Formula	Space group	Case	Functional	Result	measured
β-yttrium disilicate	-	(100)-plane biaxial strain: -3%, cell clamped out of plane	HSE06@PBE	computed energy gap 6.68 eV	-
InGa2AlO6	R3	-	PBEsol+D3(BJ)	computed Eg^dir 2.764 eV	-
Ru4Ge3Si	R3	-1% (0001) biaxial strain	DFT (PBE)	strain energy per atom 3.607 meV/atom; average in-plane stress (tensile positive) -3.931 GPa	-
K2LiFeH6	P4/mmm	-	DFT (PBE)	magnetic moment 0.24 μB per atom	-
AgTa2S4	-	2D form	DFT (PBE)	near-Fermi-level density of states (DOS, window half-width ≈ 0.2 eV) 0.325 states/eV per atom	-
A7 antimony	-	-	DFT (r2SCAN)	atomic volume 31.7 Å^3/atom	volume 30.21 Å³/atom (299 K, diffraction)
NaCo2F7	C2/c	-	DFT (r2SCAN)	largest local magnetic moment (spin contribution) 3.190 Bohr magnetons	-
AgGaSeTe	Fmmm	-	DFT (PBEsol)	ρ_calc 6.932 g/cm^3; average nearest-neighbour interatomic distance 2.634 Å; a 6.356 Å; lattice constant b 9.784 Å; c lattice constant 11.84 Å; average Ag-site bond length (10 nearest neighbors) 3.213 Å	-